According to rSCAN, hexagonal InPd (space group P6_3/mmc, No. 194) has a calculated E_gap of 0.00 eV. In experiments on InPd (B2, Pm-3m), the band gap is 0 eV (a metal, no gap). According to TASK, cubic CaHe2HfF6 (space group Fm-3m, No. 225) has a calculated E_gap of 9.49 eV. According to vdW-DF, tetragonal Sn4CdSe5 (space group I4/m, No. 87) has a calculated E_gap of 0.36 eV. At the LAK level, Pb4CdSnTe6 (space group P-3m1) shows a calculated E_gap of 0.62 eV. At the HISS+SOC level, CuHg2GaTeS3 (space group P1) shows a calculated E_gap of 1.29 eV. According to r²SCAN-L, Sr2CoAuN (space group P4/mmm) has a calculated E_gap of 0.00 eV. At the HISS level, tetragonal Cu2ScO4 (space group I4_1/a, No. 88) shows a calculated E_gap of 0.00 eV. According to DFT-r2SCAN, orthorhombic CdCaBaP2 (space group Cmc2_1, No. 36) has a calculated E_gap of 1.21 eV. According to DFT (LDA), InSbNAs (space group R3m) has a calculated E_gap of 0.00 eV. According to HSEsol, orthorhombic MoLaN3 (space group Ama2, No. 40) has a calculated E_gap of 1.81 eV. At the CAM-B3LYP level, monoclinic Ga3PAsSb (space group Cm, No. 8) (at the lattice parameters of Al3PAsSb) shows a calculated E_gap of 3.46 eV. According to HSE03, orthorhombic SnInAu2Sr (space group Imm2, No. 44) has a calculated E_gap of 0.00 eV. At the r²SCAN+D3(BJ) level, monoclinic Ga2AlAg3O6 (space group C2/m, No. 12) shows a calculated E_gap of 1.42 eV. According to DFT-HSE06, orthorhombic strontium disilicide (SrSi2) (space group Pnma, No. 62) has a calculated E_gap of 1.18 eV. Measurements on SrSi2 (P4332) find a band gap of 0.04 eV (polycrystal, electrical transport). At the r²SCAN+D3(BJ) level, monoclinic Cu2ThK2S4 (space group C2/m, No. 12) shows a calculated E_gap of 1.25 eV. In the lab, it shows an optical gap of 2.17 eV (at an unstated temperature, by optical spectroscopy). At the rVV10 level, monoclinic vanadium(II) chloride (VCl2) (space group C2/m, No. 12) (shear strain of +4.5% between the [010] and [001] directions) shows a calculated E_gap of 1.37 eV.